Calculated properties

| crystal | symmetry | case | method | result | measured |
|---|---|---|---|---|---|
| Al6MoO12 | R-3 | +2.25% shear strain between [11-20] and [1-100] | r2SCAN | energy relative to the unstrained cell 1.916 meV/atom; shear stress 3.030 GPa | - |
| B2 YZn | - | under biaxial strain of -2% in the (111) plane | PBE | calculated band gap 0.0 eV | unstrained YZn (Pm-3m): band gap 0 eV (a metal, no gap) |
| orthorhombic InBi | Pmmn | - | r2SCAN | density of states within about 0.4 eV of the Fermi level 0.444 states/eV per atom; shear modulus (Hill average) 15.10 GPa; Young's modulus (Hill average) 40.94 GPa; Poisson's ratio (Hill average) 0.355; longitudinal speed of sound in a polycrystal 2.738 km/s; transverse speed of sound in a polycrystal 1.296 km/s | - |
| rhombohedral GaYO3 | R-3c | - | PBE | hole mass (harmonic mean over directions) 1.199 m_e | - |
| cubic LaAlO3 | - | shear strain of +2.25% between the [001] and [110] directions | PBE | mean distance to the nearest neighbour 2.060 Å; shortest distance from O to its first shell of neighbours 1.906 Å; longest distance from O to its first shell of neighbours 1.906 Å | - |
| rhombohedral B2CS | R3m | under biaxial strain of +2.4% in the (11-20) plane | PBE0@PBE | calculated smallest direct gap 4.467 eV | - |
| trigonal Mg3P2 | P-3m1 | - | mBJ | calculated smallest direct gap 2.715 eV | Mg3P2 (Ia-3): band gap 1.6 eV (approximate value) |
| cubic BaBrI | F-43m | pressure: 8 GPa | rVV10 | calculated smallest direct gap 3.646 eV | BaBrI (Pnma) at ambient pressure: band gap 5.58 eV (measured exciton peak) |
| trigonal TaNbMo | P3m1 | - | PBE | formation energy -0.1 eV per atom | - |
| orthorhombic CaTiO2Cl2 | Pmm2 | - | PBE+D3(BJ) | lowest optical phonon at the zone centre (negative if imaginary) -211.1 cm⁻¹ | - |
| Sr2RuSnO6 | I4/m | at 2.5 GPa | r²SCAN+rVV10 | net magnetic moment 0.2 μB per atom | - |
| hexagonal WPF | P-6m2 | - | PBE+D3(BJ) | density 8.783 g/cm³; mean distance to the nearest neighbour 2.411 Å; lattice constant a 2.817 Å; lattice constant c 12.86 Å; mean distance from the F site to its 3 nearest neighbours 2.300 Å | - |
| alpha-GaAsO4 | - | under biaxial strain of -1.5% in the (11-20) plane | MACE-MPA-0 (machine-learned potential) | energy relative to the unstrained cell 1.476 meV/atom; mean in-plane stress, positive in tension -1.043 GPa | - |
| wurtzite SiGe | P63mc | +3% biaxial strain in the (0001) plane | rSCAN | volume 23 Å³ per atom | - |
| trigonal TaV2MoCN3 | P3m1 | - | SevenNet-l3i5 (machine-learned potential) | shear modulus (Hill average) 119.2 GPa; Young's modulus (Hill average) 316.6 GPa; elastic constant C11 415.7 GPa; elastic constant C12 203.9 GPa; elastic constant C13 215.2 GPa; elastic constant C33 756.8 GPa | - |
| orthorhombic ordered CrSe0.5Te0.5 | Pmn21 | [100] axis strained uniaxially by +1.6% | PBEsol | density of states within about 0.2 eV of the Fermi level 0.698 states/eV per atom; largest spin moment on one atom 3.266 μB; energy relative to the unstrained cell 0.771 meV/atom; uniaxial stress, positive in tension 0.735 GPa | - |